Computed values

Compound; Space group; Case; Functional; Remark; Result; experiment
Li2MnF5; C2/c; -; TPSS; not the ground state; largest spin moment on one atom 3.193 μB; -
Sc3AlGaN5; Imm2; +2.25% biaxial strain in (010), no Poisson relaxation; PW91; -; computed smallest direct gap 1.084 eV; -
NaVO2; C2/m; -0.5% biaxial strain parallel to (001); PBEsol; -; "lattice constant a 5.049 Å; lattice constant b 2.891 Å; lattice constant c 5.712 Å; density 4.424 g/cm³; mean distance to the nearest neighbour 2.083 Å; shortest distance from O to its first shell of neighbours 2.006 Å"; NaVO2 (C2/m): a = 5.222, b = 2.975, c = 5.649 Å (powder, 20 K, diffraction, on the paper's own axes)
LiCrO2; C2/m; -; optB86b-vdW; -; magnetic moment 0.00 μB per atom; -
MgPb2S2Se; Imm2; +1% biaxial strain parallel to (100); GLLB-SC; -; hole mass (harmonic mean over directions) 0.371 m_e; -
GaInO3; C2/m; -; vdW-DF-cx; -; electron effective mass 0.16 electron masses; -
hafnium germanate; P-4m2; external pressure of 4 GPa; PBE; -; change in volume -2.662 %; -
ZrAlCSi; R3m; -; PBE; -; "lattice constant a 3.198 Å; lattice constant c 19.97 Å; density 4.460 g/cm³; mean distance to the nearest neighbour 2.324 Å"; -